non-SCC DFTB (tight binding) predicts that SiO2 (space group P6222) has a relative total energy (Ama2 phase taken as zero) of 2.04 meV per atom.

DFT (PBE) predicts that wurtzite CdS (space group P63mc) has a G_Hill of 17.50 GPa, a Young's modulus (Voigt–Reuss–Hill average) of 47.38 GPa, an elastic modulus C11 of 78.86 GPa, an elastic modulus C12 of 45.04 GPa and an elastic modulus C13 of 37.70 GPa. Experimentally, it has a shear modulus of 15 GPa (hexagonal, polycrystal, 293 K), a Young's modulus of 42 GPa, a C11 of 84.32 GPa (hexagonal, single crystal), a C12 of 54 GPa (greenockite, single crystal, 298 K) and a C13 of 46.2 GPa (hexagonal, single crystal, constant electric field).

GFN1-xTB (tight binding) predicts that ordered WS₀.₇₅Se₁.₂₅ (space group Cm) has a cell volume per atom of 18.0 Å³ per atom.

DFT (PBEsol) predicts that ZrTa2 (space group I4/mmm) (-3% uniaxial strain along [001]) has a lowest zone-centre optic mode frequency (negative when imaginary) of 144.2 cm^-1.

DFT (PBEsol) predicts that TaNbCo6 (space group P-6m2) (-2.4% uniaxial strain along [0001]) has an electronic density of states near the Fermi level (within about 0.2 eV) of 0.951 states/eV per atom, an energy relative to the unstrained structure of 9.758 meV per atom and a stress along the uniaxial loading direction (positive for tension) of -10.93 GPa.

mBJ gives SrSc₂HfO₆ (space group P4/mmm) (remark: doubtful) an orientationally averaged effective hole mass (harmonic average) of 1.354 m_e.

MACE-MPA-0 (machine-learned potential) predicts that Y2ZnSe4 (space group Fd-3m) (remark: without LO-TO splitting) has a highest phonon wavenumber at q = 0 (without LO–TO splitting) of 215 cm^-1.

PBEsol+SOC gives RuNiAl₂ (space group P4/mmm) (+0.8% biaxial strain parallel to (001)) an electronic density of states near the Fermi level (within about 0.2 eV) of 0.352 states/eV per atom and an average vF of 5.209 10⁵ m/s.

DFT (PBE) gives zinc-blende CdSe (space group F4̄3m) a lattice parameter along the a axis of 6.202 Å, a volumetric mass density of 5.328 g/cm³ and an average nearest-neighbor distance ⟨dNN⟩ of 2.686 Å. Measurements on it find a = 6.05 Å (sphalerite, 298 K) and a density of 5.66 g/cm³ (zinc blende).

DFT (PBEsol) predicts that HfSn₂SiO₈ (space group Cmmm) (-1.5% biaxial strain parallel to (001)) has a d_max from Sn to its first coordination shell of 2.061 Å and an ε⊥ (normal to the (001) plane) of 0.997 %.

AM05 predicts that GaP (space group R3̄m) (+2% biaxial strain parallel to (112̄0)) has an energy relative to the unstrained structure of 8.805 meV per atom and a mean in-plane stress (negative in compression) of 3.258 GPa.

r2SCAN meta-GGA predicts that MnCoPd₃Ni₃ (space group P4̄m2) has a net magnetization of 1.15 Bohr magnetons per atom.

r²SCAN+rVV10 gives Mg₇Mn (space group Fm3̄m) (constrained to the Mg₇Ti lattice) a net magnetization of 0.53 Bohr magnetons per atom.

PBE+D3(BJ) gives SnSiO4 (space group I41md) (+0.5% uniaxial strain along [001]) an electron band mass of 0.26 m_e.

DFT (PBE) predicts that Sn2GeSiO8 (space group P2/m) (+1.5% biaxial strain in the (001) plane) has an electron band mass of 0.20 m_e.

r2SCAN meta-GGA gives GaGe (space group P6₃/mmc) (constrained to the SnGe lattice) an electronic density of states near the Fermi level (within about 0.2 eV) of 0.576 states/eV per atom and an average vF of 9.542 10⁵ m/s.

r²SCAN+D3(BJ) predicts that BiTeF (space group P6₃mc) has a lowest zone-centre optic mode frequency (negative when imaginary) of 10.43 cm^-1.

DFT (PBE) predicts that HfTi₂VO₈ (space group Cm) has a cell volume per atom of 12.7 Å³ per atom.

DFT-LDA predicts that NiAl (space group C2/m) (+2% biaxial strain parallel to (010)) (remark: doubtful: the average over energy may be far from the value at the Fermi level itself, and can even change the other way) has an electronic density of states near the Fermi level (within about 0.2 eV) of 0.520 states/eV per atom.

PET-OMat-S (machine-learned potential) gives W₂MoSi₆ (space group C222) (-2.4% biaxial strain parallel to (100)) an energy relative to the unstrained structure of 23.27 meV per atom and a mean in-plane stress (negative in compression) of -12.10 GPa.

r²SCAN+rVV10 predicts that graphite (C) (space group P6₃/mmc) (+1% biaxial strain parallel to (0001)) has a lowest zone-centre optic mode frequency (negative when imaginary) of 46.73 cm^-1.

rev-vdW-DF2 predicts that NbW₂MoSe₈ (space group Pmm2) (-2% strain applied along the [001] axis) has an energy relative to the unstrained structure of 4.397 meV per atom and a stress along the uniaxial loading direction (positive for tension) of -3.446 GPa.

DFT (PBE) gives PrHg₂ (space group P6/mmm) (remark: not the ground state) a net magnetization of 0.87 Bohr magnetons per atom.

PBE0@PBE gives ZnS (space group P3m1) a theoretical direct band gap of 4.080 eV. Measurements on ZnS (sphalerite, F-43m) find a band gap of 3.8 eV (p-type).

DFT (PBEsol) predicts that ThCrSe₃ (space group Cmcm) has an E_f of -1.14 eV atom⁻¹.

DFT (PBEsol) gives MgSc₂S₄ thiospinel (+1.5% biaxial strain parallel to (001)) a cell volume per atom of 21.3 Å³ per atom. As measured, unstrained MgSc2S4 (Fd-3m) has a volume of 21.43 Å³/atom (diffraction).

DFT-LDA gives W₂PtReS₈ (space group P3m1) an electronic density of states near the Fermi level (within about 0.4 eV) of 0.458 states/eV per atom and a maximum local spin moment of 0.001 Bohr magnetons.

EAM (force field) predicts that PdNi₂ (space group C2/c) (+1.6% biaxial strain parallel to (010)) has a cell volume per atom of 12.7 Å³ per atom.

PBEsol0 gives SnGeSe2 (space group Pm) (+3.6% shear strain between [001] and [010]) (remark: doubtful: the step to a band edge, which was taken from another method's bands, may not hold here) a theoretical band gap of 0.91 eV.

r2SCAN meta-GGA predicts that hcp Hf has a K0 of 114 GPa. Experiment gives Hf (P63/mmc) a bulk modulus of 110 GPa (hexagonal).

r²SCANh predicts that h-BN (+2.4% (0001) biaxial strain, out-of-plane dimension fixed) has a theoretical direct band gap of 4.668 eV. Measurements on BN (hexagonal layered, P63/mmc) find a smallest direct gap of 6.36 eV (film, 300 K, photocurrent excitation spectroscopy).

HSE06@PBE gives InGa₃Al₃P₇ (space group Cm) a theoretical direct band gap of 2.343 eV.